formula & space group & system & functional & remark & result & expt. \\
\hline
AlGa2ScO6 & R3 & R3 order with 50% unlike pairs & revPBE & doubtful: it includes the strain energy of another functional's geometry & formation energy -2.33 eV/atom & - \\
Fe2BaAs2O8 & R-3 & - & PBE+U & - & net magnetic moment 0.61 μB/atom & - \\
HfVCN & R3m & - & rSCAN & doubtful: it includes the strain energy of another functional's geometry & formation energy -1.21 eV/atom & - \\
Co3Cu3W2 & Amm2 & - & DFT (PBEsol) & - & density 12.93 g/cm³; mean distance to the nearest neighbour 2.472 Å; lattice constant a 4.173 Å; lattice constant b 5.200 Å; lattice constant c 8.703 Å; mean distance from the Cu site to its 12 nearest neighbours 2.555 Å & - \\
Ge2Bi2Te5 & Cm & - & DFT-LDA & doubtful: it includes the strain energy of another functional's geometry & formation energy -0.06 eV/atom & Ge2Bi2Te5 (P-3m1): formation enthalpy = -210 kJ/mol (powder, 298 K, EMF of concentration cells) \\
3C-SiC & - & +1% biaxial strain in the (001) plane & DFT (PBE) & - & energy relative to the unstrained cell 2.776 meV/atom; mean in-plane stress, positive in tension 4.198 GPa & - \\
HgCdS2 & R3m & +1% uniaxial strain along [11-20] & HSE06@PBE & - & calculated band gap 0.95 eV & - \\
TiBrCl & Imma & - & LDA+U & - & net magnetic moment 0.67 μB/atom & - \\
InSc2 & P6_3/mmc & - & AM05 & - & density of states within about 0.2 eV of the Fermi level 1.343 states/eV per atom & - \\
ZnSnO3 & C2/m & at 3 GPa & DFT (PBE) & - & lattice constant a 12.93 Å; lattice constant b 3.259 Å; lattice constant c 6.102 Å; density 6.176 g/cm³; mean distance to the nearest neighbour 1.974 Å; shortest distance from Sn to its first shell of neighbours 1.994 Å & - \\
MoHfAg2F12 & Cmmm & at 3 GPa & rev-vdW-DF2 & - & lattice constant a 7.107 Å; lattice constant b 6.876 Å; lattice constant c 9.137 Å; density 5.342 g/cm³; mean distance to the nearest neighbour 1.964 Å; shortest distance from Ag to its first shell of neighbours 2.239 Å & - \\
Zn5CdS3Se3 & Cm & -1% biaxial strain in the (001) plane & SevenNet-0 (machine-learned potential) & - & volume 22.6 Å³/atom & - \\